LiPd4In (F-43m)
functional: r2SCAN
density: 8.948 g cm⁻³
average distance from each atom to its closest neighbor: 2.768 Å
cell length a: 7.407 Å
average distance d_avg from Pd to the 6 nearest atoms: 2.619 Å

CuZr4As (P4/mcc)
functional: r2SCAN
density: 7.128 g cm⁻³
average distance from each atom to its closest neighbor: 2.781 Å
cell length a: 6.558 Å
lattice parameter c: 5.453 Å
average distance d_avg from As to the 10 nearest atoms: 2.825 Å

SnPdCu (I4/mmm)
functional: r2SCAN
density: 9.616 g cm⁻³
average distance from each atom to its closest neighbor: 2.654 Å
cell length a: 3.850 Å
lattice parameter c: 13.45 Å
average distance d_avg from Pd to the 9 nearest atoms: 2.692 Å

Sc6BC (P2/m), 1 + 1 superlattice
functional: PBEsol
density: 3.068 g cm⁻³
average distance from each atom to its closest neighbor: 2.505 Å
cell length a: 5.971 Å
length of lattice vector b: 3.214 Å
lattice parameter c: 8.382 Å
β (conventional cell): 100.2 degrees

BiSn2Cu4Sb (P-6m2), 1 + 1 superlattice
functional: r2SCAN
density: 8.736 g cm⁻³
average distance from each atom to its closest neighbor: 2.622 Å
cell length a: 4.214 Å
lattice parameter c: 10.17 Å
average distance d_avg from Sb to the 6 nearest atoms: 2.734 Å
average distance d_avg from Bi to the 6 nearest atoms: 2.772 Å

Bi2Yb4O (I4/mmm)
functional: PBEsol
density: 11.04 g cm⁻³
average distance from each atom to its closest neighbor: 2.621 Å
cell length a: 4.611 Å
lattice parameter c: 15.93 Å
mean shortest distance from Yb to any other atom: 2.420 Å

WCrZn2N4 (P3m1), 2 + 2 superlattice
functional: r2SCAN
density: 8.755 g cm⁻³
average distance from each atom to its closest neighbor: 1.970 Å
cell length a: 2.861 Å
lattice parameter c: 22.62 Å
average distance d_avg from W to the 6 nearest atoms: 2.099 Å
average distance d_avg from Cr to the 6 nearest atoms: 2.023 Å

GaAlIn2N3As (P3m1), 1 + 1 superlattice
functional: r2SCAN
density: 5.821 g cm⁻³
average distance from each atom to its closest neighbor: 2.045 Å
cell length a: 3.541 Å
lattice parameter c: 11.65 Å
mean shortest distance from Ga to any other atom: 1.937 Å
mean shortest distance from Al to any other atom: 1.864 Å

HfVNi2Ge2 (Pmm2), 2 + 2 superlattice
functional: r2SCAN
density: 9.538 g cm⁻³
average distance from each atom to its closest neighbor: 2.455 Å
cell length a: 3.031 Å
length of lattice vector b: 4.053 Å
lattice parameter c: 13.95 Å
average distance d_avg from V to the 14 nearest atoms: 2.794 Å

Ni3Pd (P63/mmc)
functional: r2SCAN
density: 9.951 g cm⁻³
average distance from each atom to its closest neighbor: 2.488 Å
cell length a: 5.081 Å
lattice parameter c: 4.217 Å
average distance d_avg from Pd to the 12 nearest atoms: 2.566 Å

ZrScN2 (P4/mmm)
functional: r2SCAN
density: 5.806 g cm⁻³
average distance from each atom to its closest neighbor: 2.271 Å
cell length a: 3.215 Å
lattice parameter c: 4.542 Å
average distance d_avg from Zr to the 6 nearest atoms: 2.273 Å

Ni3Ir3Zr2 (Pmmm)
functional: r2SCAN
density: 13.54 g cm⁻³
average distance from each atom to its closest neighbor: 2.706 Å
cell length a: 3.866 Å
length of lattice vector b: 3.888 Å
lattice parameter c: 7.628 Å
average distance d_avg from Zr to the 12 nearest atoms: 2.727 Å

Pd5Pt5Ru2 (Pmma), 2 + 2 superlattice
functional: r2SCAN
density: 15.91 g cm⁻³
average distance from each atom to its closest neighbor: 2.725 Å
cell length a: 11.78 Å
length of lattice vector b: 3.889 Å
lattice parameter c: 7.792 Å
average distance d_avg from Pt to the 12 nearest atoms: 2.764 Å

A15 GaV3
functional: r2SCAN
density: 6.837 g cm⁻³
average distance from each atom to its closest neighbor: 2.452 Å
cell length a: 4.764 Å
average distance d_avg from Ga to the 12 nearest atoms: 2.663 Å
measured: density 6.6 g/cm³ (A15 (Cr3Si type)), a = 4.82 Å (powder)

GaNiAuPt (P4/nmm), 1 + 1 superlattice
functional: PBEsol
density: 15.34 g cm⁻³
average distance from each atom to its closest neighbor: 2.646 Å
cell length a: 3.933 Å
lattice parameter c: 7.284 Å
average distance d_avg from Pt to the 12 nearest atoms: 2.679 Å
average distance d_avg from Au to the 12 nearest atoms: 2.749 Å

GaScGeTe (P21/m), 2 + 2 superlattice
functional: r2SCAN
density: 5.244 g cm⁻³
average distance from each atom to its closest neighbor: 2.628 Å
cell length a: 8.692 Å
length of lattice vector b: 4.075 Å
lattice parameter c: 11.26 Å
β (conventional cell): 91.31 degrees

Li4Ag (I4/m)
functional: r2SCAN
density: 2.663 g cm⁻³
average distance from each atom to its closest neighbor: 2.813 Å

MoNbSe4 (P3m1), 3 + 3 superlattice
functional: r²SCAN+D3(BJ)
density: 6.620 g cm⁻³
average distance from each atom to its closest neighbor: 2.561 Å
cell length a: 3.382 Å
lattice parameter c: 38.34 Å
average distance d_avg from Mo to the 6 nearest atoms: 2.543 Å
average distance d_avg from Nb to the 6 nearest atoms: 2.580 Å

Mg4Co2Zn3Cd3 (R-3m), 1 + 1 superlattice
functional: PBEsol
density: 6.127 g cm⁻³
average distance from each atom to its closest neighbor: 2.670 Å
cell length a: 5.299 Å
lattice parameter c: 25.02 Å
average distance d_avg from Zn to the 6 nearest atoms: 2.585 Å
average distance d_avg from Cd to the 6 nearest atoms: 2.673 Å

TiHfO (P2/c), 2 + 2 superlattice
functional: r2SCAN
density: 9.761 g cm⁻³
average distance from each atom to its closest neighbor: 2.197 Å
cell length a: 5.014 Å
length of lattice vector b: 6.158 Å
lattice parameter c: 5.341 Å
β (conventional cell): 90.24 degrees

YGaSiGe (P4/mmm), 2 + 2 superlattice
functional: r2SCAN
density: 5.660 g cm⁻³
average distance from each atom to its closest neighbor: 2.921 Å
cell length a: 4.251 Å
lattice parameter c: 16.84 Å
average distance d_avg from Ge to the 12 nearest atoms: 3.042 Å
average distance d_avg from Si to the 12 nearest atoms: 2.953 Å

MgCaPN3 (Cm), 2 + 2 superlattice
functional: r2SCAN
density: 3.091 g cm⁻³
average distance from each atom to its closest neighbor: 1.833 Å
cell length a: 5.976 Å
length of lattice vector b: 10.34 Å
lattice parameter c: 9.551 Å
β (conventional cell): 90.29 degrees

RbKH2S2O6 (P-1), 2 + 2 superlattice
functional: HSE06
density: 2.643 g cm⁻³
average distance from each atom to its closest neighbor: 1.546 Å
cell length a: 5.008 Å
length of lattice vector b: 5.861 Å
lattice parameter c: 12.48 Å
average distance d_avg from K to the 8 nearest atoms: 3.000 Å

InAlAg2La (I4mm), 3 + 3 superlattice
functional: r2SCAN
density: 7.150 g cm⁻³
average distance from each atom to its closest neighbor: 2.820 Å
cell length a: 4.609 Å
lattice parameter c: 32.57 Å
average distance d_avg from Al to the 5 nearest atoms: 2.618 Å
average distance d_avg from In to the 5 nearest atoms: 2.751 Å

TaPd3 (Pmmn)
functional: r2SCAN
density: 13.59 g cm⁻³
average distance from each atom to its closest neighbor: 2.749 Å
cell length a: 4.569 Å
length of lattice vector b: 5.500 Å
lattice parameter c: 4.866 Å
average distance d_avg from Ta to the 12 nearest atoms: 2.783 Å

CaHfSb2 (R-3m)
functional: r2SCAN
density: 6.850 g cm⁻³
average distance from each atom to its closest neighbor: 2.986 Å
cell length a: 4.209 Å
lattice parameter c: 21.90 Å
average distance d_avg from Hf to the 6 nearest atoms: 2.929 Å

CoFeC (P21212), 2 + 2 superlattice
functional: PBEsol
density: 7.875 g cm⁻³
average distance from each atom to its closest neighbor: 1.881 Å
cell length a: 4.298 Å
length of lattice vector b: 4.436 Å
lattice parameter c: 5.610 Å
average distance d_avg from Co to the 3 nearest atoms: 1.880 Å

Ni2Co2PtHf (Imm2), 3 + 3 superlattice
functional: PBEsol
density: 13.57 g cm⁻³
average distance from each atom to its closest neighbor: 2.477 Å
cell length a: 4.693 Å
length of lattice vector b: 4.733 Å
lattice parameter c: 20.12 Å
average distance d_avg from Ni to the 6 nearest atoms: 2.365 Å

Ga4Co4CaSr (F222), 1 + 1 superlattice
functional: r2SCAN
density: 6.070 g cm⁻³
average distance from each atom to its closest neighbor: 2.474 Å
cell length a: 5.579 Å
length of lattice vector b: 10.04 Å
lattice parameter c: 12.55 Å
average distance d_avg from Sr to the 18 nearest atoms: 3.314 Å

Ni2Pt4Zr3Hf3 (P-1), 2 + 2 superlattice
functional: r2SCAN
density: 13.07 g cm⁻³
average distance from each atom to its closest neighbor: 2.718 Å
cell length a: 5.380 Å
length of lattice vector b: 8.508 Å
lattice parameter c: 9.546 Å
average distance d_avg from Hf to the 7 nearest atoms: 2.784 Å

Cu3Pd2Ni2Mn (P4mm), 1 + 1 superlattice
functional: PBEsol
density: 9.880 g cm⁻³
average distance from each atom to its closest neighbor: 2.496 Å
cell length a: 3.764 Å
lattice parameter c: 6.830 Å
average distance d_avg from Pd to the 8 nearest atoms: 2.629 Å
average distance d_avg from Ni to the 8 nearest atoms: 2.457 Å

Cd2TeSSe4 (C2/m), 1 + 1 superlattice
functional: r2SCAN
density: 5.861 g cm⁻³
average distance from each atom to its closest neighbor: 2.652 Å
cell length a: 7.552 Å
length of lattice vector b: 3.841 Å
lattice parameter c: 13.69 Å
β (conventional cell): 90.80 degrees